Simulation summary

crystal; space group; system; functional; remark; result; experimental value
monoclinic NiAu3W; C2/c; -; r2SCAN meta-GGA; -; calculated energy band gap 0.00 eV; -
rhombohedral Pb3Si4C3; R3m; -; SCAN+rVV10; doubtful: it includes the strain energy of another functional's geometry; formation energy per atom 0.79 eV per atom; -
orthorhombic BiTaGa2O8; Cmmm; at a pressure of 6 GPa; DFT (PBEsol); -; "G_H 90.50 GPa; polycrystalline Young's modulus (Hill) 239.2 GPa; Poisson's ratio (Hill) 0.321; longitudinal sound velocity v_l (polycrystalline) 6.459 km s⁻¹; polycrystalline shear wave velocity 3.315 km s⁻¹"; -
orthorhombic Sr5SSe4; Immm; in the unit cell of Ba5SSe4; HSE06 hybrid DFT; -; calculated direct band gap 3.216 eV; -
Se2I; C2/m; -; evGW0@r2SCAN; -; calculated direct band gap 1.545 eV; -
Ge2S2SeTe; Pm; +1.5% biaxial strain in the (100) plane; vdW-DF3-opt2; -; mean density of states in a window of roughly ±0.2 eV centred on E_F 0.281 states/eV per atom; -
trigonal Pt3Co4Nb2; P-3m1; -; DFT-LDA; -; "mean density of states in a window of roughly ±0.2 eV centred on E_F 1.294 states/eV per atom; spin polarization near the Fermi level -22.05 %; maximum local spin moment 0.973 Bohr magnetons"; -
FeGe2; I4/mcm; +0.75% uniaxial strain along [001]; r2SCAN meta-GGA; -; calculated energy band gap 0.00 eV; unstrained FeGe2 (I4/mcm): band gap = 0 eV (metallic, no gap)
orthorhombic BiSc2Y2Se3; Cmmm; -; PET-MAD-S 1.6 (machine-learned potential); -; lowest q = 0 optical phonon frequency ν_opt (minus sign if imaginary) 48.05 cm⁻¹; -
monoclinic C2H6Cd; P2_1/c; at a pressure of 2 GPa; HSE06+D3; -; calculated energy band gap 4.95 eV; -
4H-germanium; P6_3/mmc; +1% [0001] uniaxial strain; DFT (PBEsol); -; "strain energy 1.031 meV per atom; axial stress under uniaxial loading (tensile positive) 1.411 GPa"; -
rhombohedral Cd3Mg2Se3Te2; R3m; (10-10) plane strained biaxially by -4.5%; PET-MAD-S 1.6+D3(BJ) (machine-learned potential); -; "strain energy 24.76 meV per atom; avg. in-plane stress (+ = tension) -2.926 GPa"; -
monoclinic In2Cu2Te3S; C2; -; r2SCAN meta-GGA; doubtful: it includes the strain energy of another functional's geometry; formation energy per atom -0.42 eV per atom; -
monoclinic Ga4GeSb2Te; Cm; -; r2SCAN meta-GGA; -; "crystal density 5.379 g/cc; avg. NN distance r_NN 2.546 Å; lattice constant a 12.11 Å; length of lattice vector b 8.574 Å; lattice parameter c 14.23 Å; lattice parameter β (conventional cell) 115.1 deg"; -
tetragonal Co2RhMgC; P4/mmm; (001) plane strained biaxially by +1.5%; DFT (PBEsol); -; net spin moment 0.20 μB/atom; -
monoclinic Sn2MnO2Cl2; C2/m; parallel spin configuration; HSE06 hybrid DFT; -; calculated energy band gap 3.53 eV; -
monoclinic ZnBH5; C2/c; -; SevenNet-l3i5 (machine-learned potential); doubtful: it relaxed to a cell whose proportions differ from the given one's by over 8%; volume per atom 8.0 Å³/atom; -
Ag2Bi2O2SSe; P4mm; -; revM11; -; calculated direct band gap 6.043 eV; -
monoclinic Y3LaSi4; Cm; ordered Cm structure with 39% unlike-atom pairs; r2SCAN meta-GGA; -; "mean density of states in a window of roughly ±0.4 eV centred on E_F 0.574 states/eV per atom; energy per atom referenced to the Amm2-ordered phase with 39% unlike pairs -11.15 meV per atom"; -
hexagonal AuGdGe; P6_3/mmc; -; r2SCAN meta-GGA; -; net spin moment 2.36 μB/atom; -
trigonal Mo2VSi2C5; P3m1; -; r2SCAN meta-GGA; -; volume per atom 11.5 Å³/atom; -
monoclinic GaAgMg2SeO3; Cm; -; SevenNet-0 (machine-learned potential); -; "G_H 20.83 GPa; polycrystalline Young's modulus (Hill) 56.94 GPa; Poisson's ratio (Hill) 0.367; longitudinal sound velocity v_l (polycrystalline) 4.580 km s⁻¹; polycrystalline shear wave velocity 2.101 km s⁻¹; elastic Debye temperature θ_D 282.5 K"; -
trigonal Al6NP4As; P3m1; -; r2SCAN meta-GGA; -; volume per atom 19.1 Å³/atom; -
monoclinic C3H5AuClN; P2_1/m; -; MACE-MPA-0+D3(BJ) (machine-learned potential); doubtful: it relaxed to a cell whose proportions differ from the given one's by over 8%; "G_H 5.29 GPa; polycrystalline Young's modulus (Hill) 14.20 GPa; Poisson's ratio (Hill) 0.342"; -
Ca2Zn7Al; P-4m2; -; DFT (PBEsol); -; volume per atom 18.2 Å³/atom; -
Ta3V2CN4; P3m1; -; PET-OMat-S (machine-learned potential); -; lowest q = 0 optical phonon frequency ν_opt (minus sign if imaginary) 74.63 cm⁻¹; -
monoclinic Te2O2SeS; Pm; (001) plane strained biaxially by -1%; HSE06+D3; -; "threshold energy for strong absorption (10 per micrometer) 3.237 eV; reflectivity at 589 nm 24.63 %; refractive index at 589 nm 2.971; 589 nm extinction coefficient 0.000; refractive index at 193 nm 1.596; 193 nm extinction coefficient 1.950"; -
tetragonal germania; I4/m; -; AM05; -; hole effective mass (harmonic mean over directions) 4.342 m_e; -
trigonal InBN2; P-3m1; -; DFT (PBEsol); without LO-TO splitting; highest phonon wavenumber at q = 0 (without LO–TO splitting) 1519 cm⁻¹; -
rhombohedral ZnHg4Te5; R-3m; -; HSE06 hybrid DFT; -; calculated energy band gap 0.00 eV; -
BeZn3TeS3; Imm2; Cm order with 42% unlike pairs; PET-MAD-S 1.6 (machine-learned potential); -; "polycrystalline shear wave velocity 2.856 km s⁻¹; elastic Debye temperature θ_D 347.3 K"; -
rhombohedral Li4Sc4Te7Se; R3m; -; PET-OMAD-S (machine-learned potential); -; "elastic stiffness c11 74.25 GPa; elastic stiffness c12 19.98 GPa; elastic stiffness c13 19.65 GPa; elastic stiffness c33 68.39 GPa; elastic stiffness c44 -6.00 GPa"; -